Simulation summary

tetragonal AlCu$_4$Ti$_5$ in P4/mmm, tetragonal, with the lattice vectors of Ti$_5$Ru$_4$Al by r2SCAN+rVV10 → net magnetic moment 0.40 μB/atom
monoclinic C$_6$H$_4$N$_2$Se in P2$_1$/c, monoclinic, pressure: 6 GPa by HSE06+D3(BJ) → volume 9.4 Å³/atom; vs observed: C6H4N2Se (P21/c) at ambient pressure: volume = 12.63 Å³/atom (291 K, diffraction)
KFeO3 in Pm-3m by rev-vdW-DF2 → formation energy -1.31 eV/atom
Rb3TaTe4 in I-43m, +1.2% biaxial strain in the (001) plane by r2SCAN → computed band gap 1.65 eV
triclinic Au$_4$FeMnPd$_3$ in P$\bar{1}$, triclinic, P$\bar{1}$ configuration, 67% heteroatomic pairs by PBEsol → density of states within about 0.4 eV of the Fermi level 0.557 states/eV per atom, spin polarisation near the Fermi level -42.49 %, largest spin moment on one atom 3.953 μB, energy relative to the Cm order -1.203 meV/atom
trigonal AuCo$_6$In$_4$Sn in P3m1, trigonal by r2SCAN → density 9.508 g/cm³, mean distance to the nearest neighbour 2.574 Å, lattice constant a 4.299 Å, lattice constant c 12.31 Å, mean distance from the Sn site to its 14 nearest neighbours 3.239 Å
RbIF in I4/mmm by r2SCAN → bulk modulus 21 GPa
cubic OsTa$_3$ in Pm$\bar{3}$n, cubic, -1.5% uniaxial deformation along [110] by r2SCAN → density of states within about 0.2 eV of the Fermi level 0.555 states/eV per atom, energy relative to the unstrained cell 3.352 meV/atom, uniaxial stress, positive in tension -4.156 GPa